Computed values

compound & space group & system & theory & remark & result & expt. \\
\hline
Ni3Bi4 & No. 12 & +1% biaxial strain in the (001) plane & DFT (PBE) & - & average DOS within approximately ±0.2 eV of the Fermi level 0.509 states/eV per atom; E_strain 1.283 meV atom⁻¹; average in-plane stress (σxx + σyy)/2 (tensile > 0) 0.948 GPa & - \\
InAl2BSb4 & P3m1 & - & WC & - & average DOS within approximately ±0.2 eV of the Fermi level 0.103 states/eV per atom & - \\
ZrMoN2 & No. 164 & -2% uniaxial strain along [1-100] & DFT (PBE) & - & volume 11.1 A^3/atom & - \\
TiSnS4 & No. 74 & - & SevenNet-l3i5 (machine-learned potential) & without LO-TO splitting & highest phonon wavenumber at q = 0 (without LO–TO splitting) 327 cm⁻¹ & - \\
VTaSi4 & No. 38 & - & DFT (PBE) & - & average DOS within approximately ±0.2 eV of the Fermi level 0.533 states/eV per atom & - \\
Ir4GeSi & P-6m2 & - & PW91 & - & volume 14.4 A^3/atom & - \\
MoSSe & No. 156 & -0.75% biaxial strain in the (0001) plane & PBE+D3(BJ) & - & mh* (harmonic average over directions) 0.888 m₀; E_strain 1.807 meV atom⁻¹; average in-plane stress (σxx + σyy)/2 (tensile > 0) -1.935 GPa & - \\
Ti & No. 225 & - & PET-OMat-S (machine-learned potential) & - & B0 85 GPa & Ti (P63/mmc): bulk modulus = 106.4 GPa (polycrystal, 293 K, resonant ultrasound spectroscopy) \\
ordered Zr0.25Hf0.75O2 & No. 10 & on the lattice of ZrTi3O8 & DFT-LDA & without LO-TO splitting & highest phonon wavenumber at q = 0 (without LO–TO splitting) 899 cm⁻¹ & - \\
ordered Si0.5Ge2.5N4 & No. 6 & -1% biaxial strain in the (010) plane & PET-OMAD-S+D3(BJ) (machine-learned potential) & - & volume 11.7 A^3/atom & - \\
TaTiSiGe & No. 6 & - & DFT (PBEsol) & - & volume 15.3 A^3/atom & - \\
ZrSi3C3Sn & P3m1 & - & DFT (PBE) & doubtful: it includes the strain energy of another functional's geometry & formation enthalpy 0.32 eV atom⁻¹ & - \\
Al5P3As2 & R3m & - & MACE-MPA-0 (machine-learned potential) & - & formation enthalpy -0.57 eV atom⁻¹ & - \\
PbFe2HfO6 & No. 155 & - & WC & - & net magnetization 0.60 μB/atom & - \\
InGaAlP3 & No. 156 & +2.4% shear strain between [1-100] and [0001] & DFT-LDA & - & calculated energy band gap 1.00 eV & - \\
rock-salt YS & No. 225 & - & PET-OMAD-S (machine-learned potential) & - & volume 20.3 A^3/atom & volume = 20.65 Å³/atom (diffraction) \\
LaRhSi3 & No. 107 & +2.4% shear strain between [100] and [001] & DFT (PBEsol) & without LO-TO splitting & highest phonon wavenumber at q = 0 (without LO–TO splitting) 370 cm⁻¹ & - \\
FeScO3 & R32 & - & rigid-ion Morse (force field) & not the ground state & lowest zone-center optical phonon frequency (negative if imaginary) 220.5 cm⁻¹ & - \\
BaPdCdGa2 & No. 129 & - & rev-vdW-DF2 & doubtful: it includes the strain energy of another functional's geometry & formation enthalpy -0.52 eV atom⁻¹ & - \\
Cs2Ge2Cl3I3 & P-4m2 & - & MACE-MPA-0 (machine-learned potential) & - & volume 37.5 A^3/atom & - \\
ZrSe2 & - & sheet, on the lattice of VSe2 & DFT (PBE) & - & calculated energy band gap 0.00 eV & - \\
2H-AlN & - & - & DFT (PBEsol) & without LO-TO splitting & highest phonon wavenumber at q = 0 (without LO–TO splitting) 715 cm⁻¹ & AlN (F-43m): highest zone-centre phonon = 646 cm⁻¹ (film, infrared spectroscopic ellipsometry) \\
C54 TiSi2 & No. 70 & - & DFT (PBEsol) & - & average DOS within approximately ±0.2 eV of the Fermi level 0.363 states/eV per atom; Drude ħω_p (rms average over x, y and z) 5.137 eV; direction-averaged ρλ 12.26 10⁻¹⁶ Ω m² & plasma energy = 4.2 eV (optical) \\
ordered Sn0.5Si0.5O2 & No. 15 & - & DFT (PBE) & - & calculated energy band gap 2.66 eV & - \\